(110) Heusler Co2NbGa surface by r2SCAN → ΔE_ads(H2O) at the r²SCAN level -1.03 eV, ΔE_ads(NH3) at the r²SCAN level -1.28 eV, E_ads(H2O) − E_ads(NH3) (r2SCAN) 0.248 eV
(211) L12 Pd3Sn surface [Pm-3m, no. 221] by r²SCAN+rVV10 → E_surf 1.81 J/m2
Hg1 Mg4 S5 [R3m, no. 160], neutral Mg vacancy, at the Mg-rich extreme by r2SCAN → ΔE_f 5.35 eV
Al2 Ca1 O16 Si6 [P1, no. 1] by r2SCAN → volume 13.3 Å³ per atom
B1 Co4 Y1 [P6/mmm, no. 191] by r2SCAN (remark: the magnetic order is undecided) → magnetic moment per atom 0.75 μB per atom; vs expt.: saturation moment per atom = 0.442 μB (CeCo4B type, 4.2 K)
(001) Al3 Co2 La3 surface [C2/m, no. 12], spin polarization neglected by r2SCAN → E_surf 0.96 J/m2
Y5Sb3 [P63/mcm], (10-12) surface by PBEsol → vacuum work function 3.34 eV
(11-20) Ca3 O6 U1 surface [R-3, no. 148] by r2SCAN → E_surf 1.03 J/m2
Ba16 Fe1 Ge15 Si16 [R3, no. 146] by r2SCAN → modulus of rigidity 31 GPa, E 78 GPa
TiSn2O6 [P42/mnm] by G₀W₀@r²SCAN → computed E_g^QP (G₀W₀) 3.94 eV
double perovskite Ba2LuSbO6 by an estimate of Ce³⁺'s light (r²SCAN+U ΔSCF and a learned potential's force constants, scaled to measurement) → estimated Ce³⁺ 5d→4f emission energy 2.99 eV
(01-12) Co4 Fe3 Ge2 surface [P-3m1, no. 164] by r2SCAN → E_surf 2.43 J/m2
Cd1 Mg3 Te4 [P-43m, no. 215], Fe at an interstitial site by the study of a defect (r²SCAN+rVV10, against HSE06's band edges) → energy of formation of the defect with the Fermi energy at the gap centre, in the growth limit that favours it 2.15 eV, ΔE_f of the interstitial (E_F at mid-gap, μ of the pure element) 2.15 eV
(11-2) Ge1 O8 P2 Sr1 surface [C2/m, no. 12] by r²SCAN+rVV10 → semi-local DFT electron affinity (EA) 2.98 eV, ionization energy (IE) calculated with a semilocal XC functional 8.29 eV
O6 Pd1 V2 [C2/c, no. 15], neutral O vacancy by r2SCAN → vacancy-induced change in total magnetic moment 0.00 Bohr magnetons
Th2S3-type Ti2O3 by r2SCAN → crystallographic density D_x 5.31 g/cc, signed distance to the hull of all other phases (positive above) -19 meV per atom, cohesive energy E_c 6.73 eV atom⁻¹; vs expt.: Ti2O3 (R-3c): density = 4.56 g/cm³, cohesive energy = 6.641 eV per atom (heats of formation)
(101) La2 Sb1 Sn1 surface [Cmcm, no. 63] by r2SCAN → E_surf 0.64 J/m2
ferroelectric LiTaO3 [R3c, no. 161], Ni replacing Ta by r²SCAN, against HSE06's band edges → donor level below the CBM 4.00 eV, acceptor level above the VBM 1.38 eV, energy separation between the deepest defect level and the nearest band edge 2.36 eV
Ba2 O5 Sc2 [Ima2, no. 46] by G₀W₀@r²SCAN → computed minimum direct gap minus fundamental gap from G0W0, excluding exciton binding 0.00 eV
Ba1 Li1 Pb11 [C2/m, no. 12], spin polarization neglected by r²SCAN+rVV10 → volume 31.1 Å³ per atom
Ag1 Hf12 O32 Sn3 [P1, no. 1] by r2SCAN → E_form -3.13 eV atom⁻¹
(0001) Ce1 Cu2 Li1 P2 surface [P-3m1, no. 164] by r2SCAN (remark: on (0001), N next to Cu and Li, H to Cu and P) → dissociation barrier of adsorbed NH3 (r2SCAN) 1.50 eV, ΔE‡_diss from NH3(g) (r²SCAN) 0.78 eV, r2SCAN dissociative adsorption energy of NH3 (adjacent fragments) 0.61 eV, energy of the NH3 dissociation transition state with the r2SCAN functional 0.784 eV
β-Si3N4, O at an interstitial site by r²SCAN, against HSE06's band edges → donor level below the CBM 4.84 eV, acceptor level above the VBM 1.68 eV, energy separation between the deepest defect level and the nearest band edge 2.59 eV
(100) Al2 S4 Zn1 surface [I-4, no. 82] by r²SCAN+rVV10 → E_surf 0.84 J/m2
(331) Se1 Te3 Zn4 surface [P-43m, no. 215] by r²SCAN+rVV10 → E_surf 0.57 J/m2
Pd3Te8 [R-3], (10-11) surface by r²SCAN+rVV10 → E_surf 0.52 J/m2
Ag8Cu8Zn8Sn7IrSe32 [C2] by r²SCAN+rVV10 → largest local moment 0.29 Bohr magnetons, μ_0M_s 0.00 T, abs(P(E_F)) 0.00 %, energy of the lowest non-ferromagnetic order relative to the ferromagnetic state -13 meV per magnetic atom
Hg1 Mg1 O2 [R-3m, no. 166] by G₀W₀@r²SCAN (with r²SCAN's spin-orbit coupling added) → computed direct bandgap E_g,dir (G0W0 with SOC) 3.98 eV, computed offset of the smallest direct gap above the band gap in G0W0 with SOC 0.55 eV
(011) Ag2 S2 Sn1 Te1 surface [Imm2, no. 44] by r²SCAN+rVV10 → E_surf 0.34 J/m2
(01-15) η-Hf3N2 surface by the study of adsorption in HSE06 (starting from r²SCAN's structures) → adsorption energy E_ads of H at the HSE06 level -1.50 eV
YTaGeH [P4/nmm] by r²SCAN+rVV10 → magnetic moment per atom 0.00 μB per atom
(10-10) Al2 Mn1 Si1 surface [P63/mmc, no. 194] by r2SCAN → E_surf 1.46 J/m2